{"formula": "monoclinic Nb2HfSc3P6", "sg": "C2/m", "xc": "HSE06", "volume [Å3/atom]": 17}
{"formula": "Ga5AlAs6", "sg": "P3m1", "xc": "GFN1-xTB (tight binding)", "volume [Å3/atom]": 24}
{"formula": "tetragonal InLi5F8", "sg": "I-4m2", "xc": "vdW-DF2", "volume [Å3/atom]": 10}
{"formula": "orthorhombic V2HgO6", "sg": "Amm2", "xc": "HSE06", "volume [Å3/atom]": 18, "measured": "V2HgO6 (Pbca): volume = 11.81 Å³/atom (diffraction)"}
{"formula": "rhombohedral FeLaO3", "case": "(0001)-plane biaxial strain: -2.4%", "xc": "MACE-MPA-0 (machine-learned potential)", "volume [Å3/atom]": 12, "measured": "unstrained FeLaO3 (Pnma): volume = 12.14 Å³/atom (275 K, diffraction)"}
{"formula": "trirutile-type Bi2MgO6", "case": "ε_[001] = +1%, uniaxial", "xc": "AM05", "volume [Å3/atom]": 13}
{"formula": "antiperovskite PtCr3N", "xc": "MACE-MPA-0 (machine-learned potential)", "remark": "not the ground state", "volume [Å3/atom]": 11}
{"formula": "WAlO4", "sg": "Cmmm", "xc": "vdW-DF3-opt2", "volume [Å3/atom]": 10, "measured": "WAlO4 (C2/m): volume = 9.78 Å³/atom (diffraction)"}
{"formula": "hexagonal Ag2Rb2SeTe", "sg": "P-6m2", "case": "(10-10)-plane biaxial strain: -2%", "xc": "PET-MAD-S 1.6 (machine-learned potential)", "volume [Å3/atom]": 31}
{"formula": "Cd2ZnO3", "sg": "Cc", "xc": "PET-MAD-S 1.6+D3(BJ) (machine-learned potential)", "volume [Å3/atom]": 14}
{"formula": "CuIn3Sb2Te2", "sg": "P-4m2", "xc": "PET-OMAD-S (machine-learned potential)", "volume [Å3/atom]": 32}
{"formula": "rhombohedral ZnPb6S2Se5", "sg": "R3m", "xc": "HSE06", "volume [Å3/atom]": 35}
{"formula": "triclinic Si2Sb2Te5Se", "sg": "P1", "xc": "r²SCAN+D3(BJ)", "volume [Å3/atom]": 31}
{"formula": "trigonal Zn3Hg2MgS6", "sg": "P3m1", "xc": "PBEsol", "volume [Å3/atom]": 22}
{"formula": "BaYAgS2Se", "sg": "Cmcm", "xc": "PET-MAD-S 1.6 (machine-learned potential)", "volume [Å3/atom]": 26}
{"formula": "rhombohedral Cd5SSe2Te2", "sg": "R3m", "xc": "LDA", "volume [Å3/atom]": 23}